Calculated properties

Crystal  Symmetry  System  Method  Remark  Result  observed
PbCl<sub>4</sub>  P-43m, #215  -  r²SCAN+rVV10  -  magnetic moment per atom 0.0 μB per atom  -
SiP  F-43m, #216  -  r²SCAN  -  atomic volume 18 Å³/atom  SiP (Cmc21): volume = 20.64 Å³/atom (293 K, diffraction)
NaBeBN<sub>2</sub>  Fmmm, #69  -  r²SCAN  -  atomic volume 10 Å³/atom  -
ThTc<sub>2</sub>Ge<sub>2</sub>  I4/mmm, #139  -  r²SCAN  the magnetic order is undecided  magnetic moment per atom 0.0 μB per atom  -
Nb<sub>3</sub>Re<sub>3</sub>Si<sub>2</sub>P  P-62m, #189  -  PBE  -  atomic volume 15 Å³/atom  -
Li<sub>2</sub>PdIn  F-43m, #216  -  phonons alone in PBEsol, at 300 K  -  electron MFP at 300 K 11.5 nm  -
Sb<sub>4</sub>Te<sub>3</sub>  R-3m, #166  -  r²SCAN+rVV10  -  ρ 6.41 g/cm3; energy relative to competing phases 6 meV atom⁻¹; cohesive energy per atom 2.76 eV/atom; electronic DOS g(E<sub>F</sub>) 0.03 per eV per atom  -
BiTaOF6  P21  -  r²SCAN  -  atomic volume 16 Å³/atom  -
AlB2-type ScB2  P6/mmm  -  r²SCAN  -  ρ 3.67 g/cm3; energy relative to competing phases -465 meV atom⁻¹; electronic DOS g(E<sub>F</sub>) 0.28 per eV per atom  density = 3.67 g/cm³ (hexagonal, theoretical density)
RbCd(CO<sub>3</sub>)F  P-6m2, #187  -  r²SCAN  -  ρ 4.50 g/cm3; energy relative to competing phases 43 meV atom⁻¹; cohesive energy per atom 4.58 eV/atom  -
Bi<sub>2</sub>SiO<sub>5</sub>  Cmc2<sub>1</sub>, #36  -  at 0 K, r²SCAN  -  max. clamped EO coefficient r<sub>ij</sub> 10.61 pm/V; constant-strain EO figure of merit n³r in the most favorable direction 109.4 pm/V; maximum clamped n³r/ε (ε along the applied field) 2.60 pm/V  -
MgBe2P2  P-3m1  -  r²SCAN, of the electrons alone, at long wavelengths  -  index of refraction 2.938; birefringence δ 0.024  -
CsLu(CO<sub>3</sub>)<sub>2</sub>  P-4m2, #115  -  HSE06  -  atomic volume 18 Å³/atom  -
CsAlAs<sub>2</sub>  P4<sub>2</sub>/mnm, #136  -  r²SCAN+rVV10  -  ρ 4.37 g/cm3; energy relative to competing phases 14 meV atom⁻¹; cohesive energy per atom 3.29 eV/atom  -
SrO  P-6m2, #187  -  r²SCAN  -  ε(0) 15  SrO (rocksalt, Fm-3m): static permittivity = 13.1
Na<sub>2</sub>Pt<sub>2</sub>B  P4/mbm, #127  wavelength: 633, thickness: 10  PBEsol  -  lowest plasma energy ħω_p over all polarisations 3.88 eV; photon-energy span of the optically clear window above the lowest-lying plasmon mode 0.16 eV; spectral reflectance at 633 nm 24 %; Q<sub>LSP</sub> (−ε′/ε″) at 633 nm 0.00; L* 60; a* 2  -
AuIBr2Cl2  P-1  -  HSE06  -  calculated lowest direct bandgap 1.46 eV  -
K<sub>3</sub>P<sub>4</sub>F<sub>3</sub>  P2/m, #10  -  HSE06  -  calculated lowest direct bandgap 1.42 eV  -
CsLi<sub>2</sub>Cl<sub>3</sub>  Pbcn, #60  -  HSE06  -  calculated energy band gap 6.9 eV  -
BaPtSn  P2<sub>1</sub>3, #198  -  r²SCAN  -  magnetic moment per atom 0.0 μB per atom  -
K<sub>4</sub>BaP<sub>2</sub>Se  I4/mcm, #140  -  r²SCAN  -  magnetic moment per atom 0.0 μB per atom  -
SrHgO2  R-3m  -  r²SCAN with independent particles and HSE06's gap  -  independent-particle electronic dielectric constant 3.66; Abbe number V<sub>d</sub> 23.9; polarization anisotropy of the absorption onset 0.10 eV; maximum theoretical power conversion efficiency (PCE) of a solar absorber layer 500 nm thick 0.0 %; absorption coefficient at 589 nm 0.00 per μm  -
Li<sub>4</sub>CeSn<sub>2</sub>  R-3m, #166  temperature: 300  scattering in proportion to the density of states in LDA with spin-orbit coupling  -  thermopower of the undoped material at 300 K with DOS-proportional scattering 254 μV K⁻¹  -
ThAu<sub>2</sub>Ge<sub>2</sub>  I4/mmm, #139  -  r²SCAN  -  magnetic moment per atom 0.0 μB per atom  -
LiGaBr<sub>4</sub>  P2<sub>1</sub>/c, #14  -  r²SCAN+rVV10  -  max(⟨m<sub>e</sub>*⟩, ⟨m<sub>h</sub>*⟩) 4.49 mₑ; ratio of the larger to the smaller of the average electron and hole effective masses 7.30  -
Th2RuC2  I4/mmm  -  r²SCAN  -  maximum local magnetic moment 0.83 μB; saturation magnetization 0.00 T; absolute spin polarisation at the Fermi level 0.0 %; FM stabilisation energy against the most favourable competing order -16 meV per magnetic atom  -
KLi3TiSe4  R3m  temperature: 300  Boltzmann equation in PET-MAD (on a structure that the potential relaxed and DFT didn't)  -  MLIP-BTE ⟨κ<sub>lat</sub>⟩ at 300 K 1.30 W m⁻¹ K⁻¹; highest principal lattice thermal conductivity at 300 K from the Peierls–Boltzmann equation with a machine-learned force field 1.40 W m⁻¹ K⁻¹; Boltzmann-transport lattice thermal conductivity κ<sub>l</sub> along the poorest-conducting direction at 300 K from a machine-learned force field 1.20 W m⁻¹ K⁻¹; lattice thermal conductivity anisotropy ratio κ<sub>max</sub>/κ<sub>min</sub> at 300 K (BTE, machine-learned potential) 1.18; average isotopically pure lattice thermal conductivity at 300 K (BTE, machine-learning potential) 1.30 W m⁻¹ K⁻¹; mean relative phonon linewidth at 300 K (BTE, machine-learning potential) 4.0 %  -
Ba2ZnSe3  Pnma  -  DD-RSH-CAM with spin-orbit coupling  -  calculated difference between the lowest direct and fundamental band gaps (E<sub>dir</sub> − E<sub>g</sub>) in DD-RSH-CAM 0.00 eV  -
Hg<sub>2</sub>HfCl<sub>6</sub>  C2/m, #12  -  HSE06+D3  -  magnetic moment per atom 0.0 μB per atom  -
LaPdH<sub>3</sub>  Pm-3m, #221  -  r²SCAN  -  atomic volume 11 Å³/atom  -
Cs<sub>5</sub>SiP<sub>3</sub>  Pnma, #62  -  r²SCAN+rVV10  -  atomic volume 36 Å³/atom  volume = 36.51 Å³/atom (diffraction)
BaCeNi<sub>2</sub>Si<sub>2</sub>  P-3m1, #164  -  PBE  -  magnetic moment per atom 0.0 μB per atom  -